GGA-PBEsol run on rocksalt AgCl (#225) finished: bulk modulus = 57 GPa [observed: bulk modulus = 44 GPa (adiabatic)]
DFT-LDA run on galena (PbS), NaCl-type starting structure finished: bulk modulus = 67 GPa [observed: bulk modulus = 58.6 GPa (295 K, Voigt-Reuss-Hill average of measured elastic constants)]
GGA-PBEsol run on RbO3Cl (#160) finished: bulk modulus = 15 GPa
GGA-PBEsol run on SrGaSnH (#156) finished: bulk modulus = 44 GPa
GGA-PBEsol run on rock-salt BaTe (Fm-3m), +1% biaxial strain in the (001) plane finished: bulk modulus = 30 GPa [observed: BaTe (Fm-3m): bulk modulus = 29.4 GPa (high-pressure x-ray diffraction)]
GGA-PBEsol run on AlSb, -1.5% equibiaxial strain in (110) finished: bulk modulus = 58 GPa [observed: unstrained AlSb (F-43m): bulk modulus = 58.2 GPa]
GGA-PBE run on Mg4AgAu3 (Im-3m) finished: bulk modulus = 78 GPa
PET-OMAD-S (machine-learned potential) run on ordered Sc0.5Al0.5N (#160) finished: bulk modulus = 163 GPa
GGA-PBEsol run on V3S2 (#155) finished: bulk modulus = 167 GPa
r2SCAN meta-GGA run on TaNb2 (#139) finished: bulk modulus = 185 GPa
DFT-LDA run on rocksalt LaP finished: bulk modulus = 82 GPa [observed: bulk modulus = 67 GPa]
GGA-PBEsol run on Hg3STe2 (#119) finished: bulk modulus = 46 GPa
GGA-PBEsol run on HfTaC2 (#129) finished: bulk modulus = 295 GPa
r2SCAN meta-GGA run on Si3NbN4 (Pm-3m) finished: bulk modulus = 200 GPa
GGA-PBEsol run on TiTa2Ru3 (P4/mmm) finished: bulk modulus = 261 GPa
GGA-PBEsol run on alpha-Hf finished: bulk modulus = 115 GPa [observed: bulk modulus = 109 GPa (hcp, polycrystal, 298 K)]